According to PBEsol, CuAu-type NbIr has a D_calc of 15.24 g/cm³, a mean nearest-neighbour distance of 2.783 Å, a lattice parameter a of 2.837 Å, a c lattice constant of 3.859 Å and an average nearest-neighbor distance at the 12-coordinate Ir site of 2.801 Å. Measurements on it find a density of 15.2 g/cm³ (L1_0) and a = 2.848, c = 3.863 Å (diffraction). At the PBE level, cubic perovskite cesium calcium fluoride (space group Pm-3m) shows a D_calc of 3.966 g/cm³, a mean nearest-neighbour distance of 2.482 Å, a lattice parameter a of 4.583 Å and an average nearest-neighbor distance at the 6-coordinate Ca site of 2.292 Å. Measurements on it find a = 4.522 Å (perovskite, cubic or pseudocubic perovskite cell). At the PBE level, Li2ScTiRh4 (space group R-3m) shows a D_calc of 7.523 g/cm³, a mean nearest-neighbour distance of 2.596 Å, a lattice parameter a of 4.323 Å, a c lattice constant of 21.20 Å and an average nearest-neighbor distance at the 8-coordinate Ti site of 2.615 Å. At the PBE level, orthorhombic CrFePt2 (space group Pmmm) shows a D_calc of 14.66 g/cm³, a mean nearest-neighbour distance of 2.699 Å, a lattice parameter a of 2.751 Å, a unit-cell parameter b of 3.760 Å, a c lattice constant of 5.452 Å and an average nearest-neighbor distance at the 12-coordinate Cr site of 2.713 Å. According to PBE, hexagonal close-packed tungsten has a D_calc of 18.45 g/cm³, a mean nearest-neighbour distance of 2.778 Å, a lattice parameter a of 2.778 Å, a c lattice constant of 4.950 Å and an average nearest-neighbor distance at the 12-coordinate W site of 2.864 Å. Experiment gives W (bcc, Im-3m) a density of 19.25 g/cm³ (293 K, X-ray diffraction). According to PBEsol, tetragonal Ga2Ir (space group P4/mmm) has a D_calc of 10.69 g/cm³, a mean nearest-neighbour distance of 2.561 Å, a lattice parameter a of 4.282 Å, a c lattice constant of 2.810 Å and an average nearest-neighbor distance at the 8-coordinate Ir site of 2.561 Å. At the rev-vdW-DF2 level, trigonal Ge2BiAsTe5 (space group P3m1) (P3m1 order with 30% unlike pairs) shows a D_calc of 6.691 g/cm³, a mean nearest-neighbour distance of 2.937 Å, a lattice parameter a of 4.234 Å and a c lattice constant of 34.12 Å. According to PBE, tetragonal ordered In0.5Al0.5Sb (space group P-4m2) has a D_calc of 4.830 g/cm³, a mean nearest-neighbour distance of 2.750 Å, a lattice parameter a of 4.538 Å, a c lattice constant of 6.431 Å and an average nearest-neighbor distance at the 4-coordinate Al site of 2.717 Å. At the PBEsol level, trigonal AuGaSe2 (space group P3m1) shows a D_calc of 7.034 g/cm³, a mean nearest-neighbour distance of 2.470 Å, a lattice parameter a of 4.178 Å, a c lattice constant of 6.633 Å and an average nearest-neighbor distance at the 4-coordinate Ga site of 2.541 Å. At the r2SCAN level, orthorhombic Zr3V2N5 (space group Immm) shows a D_calc of 6.614 g/cm³, a mean nearest-neighbour distance of 2.211 Å, a lattice parameter a of 3.168 Å, a unit-cell parameter b of 4.474 Å, a c lattice constant of 15.79 Å and an average nearest-neighbor distance at the 6-coordinate Zr site of 2.241 Å. At the r2SCAN level, tetragonal La2Ag4LiMg (space group P4/mmm) shows a D_calc of 6.511 g/cm³, a mean nearest-neighbour distance of 3.129 Å, a lattice parameter a of 5.112 Å, a c lattice constant of 7.226 Å and an average nearest-neighbor distance at the 8-coordinate Li site of 3.133 Å. At the LDA level, cubic RuGe (space group Pm-3m) shows a D_calc of 10.87 g/cm³, a mean nearest-neighbour distance of 2.583 Å, a lattice parameter a of 2.983 Å and an average nearest-neighbor distance at the 8-coordinate Ge site of 2.583 Å. At the PBE+D3(BJ) level, 3R-tantalum(IV) sulfide shows a D_calc of 7.248 g/cm³, a mean nearest-neighbour distance of 2.466 Å, a lattice parameter a of 3.300 Å, a c lattice constant of 17.86 Å and an average nearest-neighbor distance at the 6-coordinate Ta site of 2.467 Å. In the lab, TaS2 (R3m) shows a = 3.32, c = 17.9 Å (3R). In the lab, TaS2 (phase not stated) shows a density of 6.86 g/cm³. According to PBEsol, orthorhombic PdRuSi (space group Amm2) has a D_calc of 9.541 g/cm³, a mean nearest-neighbour distance of 2.367 Å, a lattice parameter a of 3.769 Å, a unit-cell parameter b of 11.09 Å, a c lattice constant of 5.884 Å and an average distance from the Ru site to its first coordination shell of 2.680 Å. At the PBEsol level, fluorite-type PtGa2 shows a D_calc of 10.70 g/cm³, a mean nearest-neighbour distance of 2.564 Å, a lattice parameter a of 5.922 Å and an average nearest-neighbor distance at the 8-coordinate Pt site of 2.564 Å. In experiments on it, a = 5.923 Å (cubic). According to PBE, MnRu3 (space group P4/mmm) has a D_calc of 11.06 g/cm³, a mean nearest-neighbour distance of 2.646 Å, a lattice parameter a of 2.685 Å, a c lattice constant of 7.458 Å and an average nearest-neighbor distance at the 12-coordinate Ru site of 2.675 Å. According to LDA, trigonal Pb5Ge2Si5 (space group P3m1) has a D_calc of 7.043 g/cm³, a mean nearest-neighbour distance of 2.578 Å, a lattice parameter a of 3.822 Å, a c lattice constant of 24.63 Å and an average nearest-neighbor distance at the 4-coordinate Pb site of 3.067 Å. At the rev-vdW-DF2 level, cubic gallium(II) telluride (GaTe) (space group F-43m) shows a D_calc of 4.611 g/cm³, a mean nearest-neighbour distance of 2.847 Å, a lattice parameter a of 6.575 Å and a smallest separation between any gallium atom and another atom of 2.847 Å. Experimentally, GaTe (monoclinic, C2/m) has a density of 5.44 g/cm³. At the PBEsol level, 4H-copper (space group P63/mmc) shows a D_calc of 9.213 g/cm³, a mean nearest-neighbour distance of 2.524 Å, a lattice parameter a of 2.524 Å, a c lattice constant of 8.301 Å and an average nearest-neighbor distance at the 12-coordinate Cu site of 2.530 Å. Measurements on Cu (fcc, Fm-3m) find a density of 8.92 g/cm³ (298 K). At the PBEsol level, rhombohedral Sr4ZrO6 (space group R-3c) shows a D_calc of 5.263 g/cm³, a mean nearest-neighbour distance of 2.266 Å, a lattice parameter a of 9.872 Å, a c lattice constant of 12.06 Å and an average distance from the Sr site to its first coordination shell of 2.649 Å. At the PBEsol level, orthorhombic PtCuAl (space group Imma) shows a D_calc of 10.99 g/cm³, a mean nearest-neighbour distance of 2.516 Å, a lattice parameter a of 4.562 Å, a unit-cell parameter b of 5.343 Å, a c lattice constant of 7.085 Å and an average nearest-neighbor distance at the 6-coordinate Pt site of 2.553 Å. At the PBE level, cubic niobium phosphide (NbP) (space group Fm-3m) shows a D_calc of 6.320 g/cm³, a mean nearest-neighbour distance of 2.534 Å, a lattice parameter a of 5.068 Å and a smallest separation between any niobium atom and another atom of 2.534 Å. In the lab, NbP (tetragonal, I41md) shows a density of 6.5 g/cm³ (298 K). At the PBE level, hexagonal Cs3FBr2 (space group P-6m2) shows a D_calc of 3.760 g/cm³, a mean nearest-neighbour distance of 3.455 Å, a lattice parameter a of 4.728 Å, a c lattice constant of 13.18 Å and an average nearest-neighbor distance at the 6-coordinate F site of 3.296 Å. At the PBE+D3(BJ) level, W2Se3Te (space group P-6m2) (P3m1 order with 15% unlike pairs) shows a D_calc of 9.701 g/cm³, a mean nearest-neighbour distance of 2.583 Å, a lattice parameter a of 3.331 Å and a c lattice constant of 26.08 Å. According to LDA, monoclinic TiPtCo2Si4 (space group Pm) (at 10 GPa) has a D_calc of 7.819 g/cm³, a mean nearest-neighbour distance of 2.286 Å and an average nearest-neighbor distance at the 12-coordinate Co site of 2.623 Å. At the PBE level, orthorhombic ordered Cd0.25Zn0.75O (space group Amm2) shows a D_calc of 5.484 g/cm³, a mean nearest-neighbour distance of 2.013 Å, a lattice parameter a of 3.349 Å, a unit-cell parameter b of 8.010 Å, a c lattice constant of 8.411 Å and an average nearest-neighbor distance at the 4-coordinate Cd site of 2.200 Å. According to PBEsol, rhombohedral CGe2Si7 (space group R3m) has a D_calc of 3.171 g/cm³, a mean nearest-neighbour distance of 2.230 Å, a lattice parameter a of 3.732 Å, a c lattice constant of 46.08 Å and an average nearest-neighbor distance at the 4-coordinate C site of 2.143 Å. According to PBE, γ-TiAl (space group P4/mmm) has a D_calc of 3.834 g/cm³, a mean nearest-neighbour distance of 2.820 Å, a lattice parameter a of 2.820 Å, a c lattice constant of 4.076 Å and a smallest separation between any aluminum atom and another atom of 2.820 Å. When TiAl (tetragonal P4/mmm) is measured, a = 2.826, c = 4.074 Å (phase in multiphase Dy-doped Ti-Al alloy, XRD Rietveld refinement). When TiAl (γ, L1_0, P4/mmm) is measured, the density is 3.837 g/cm³. At the r2SCAN level, hexagonal MoRh9 (space group P-6m2) shows a D_calc of 12.19 g/cm³, a mean nearest-neighbour distance of 2.670 Å, a lattice parameter a of 2.717 Å, a c lattice constant of 21.78 Å and an average nearest-neighbor distance at the 12-coordinate Rh site of 2.702 Å. According to PBEsol, tetragonal V2ZnAl (space group P4/mmm) has a D_calc of 5.987 g/cm³, a mean nearest-neighbour distance of 2.585 Å, a lattice parameter a of 2.585 Å, a c lattice constant of 8.064 Å and an average nearest-neighbor distance at the 12-coordinate V site of 2.676 Å. According to PBEsol, rhombohedral PbHgAsBr (space group R3m) has a D_calc of 6.617 g/cm³, a mean nearest-neighbour distance of 2.660 Å, a lattice parameter a of 4.230 Å, a c lattice constant of 27.33 Å and an average nearest-neighbor distance at the 3-coordinate Pb site of 2.770 Å. According to PBEsol, NaCl-type tin monoselenide (-2% biaxial strain in the (001) plane) has a D_calc of 6.497 g/cm³, a mean nearest-neighbour distance of 2.912 Å, a shortest Sn nearest-neighbour distance of 2.912 Å, a d_max from Sn to its first coordination shell of 2.980 Å and a strain perpendicular to the (001) plane of 0.306 %. When unstrained SnSe (orthorhombic, Pnma) is measured, the density is 6.18 g/cm³.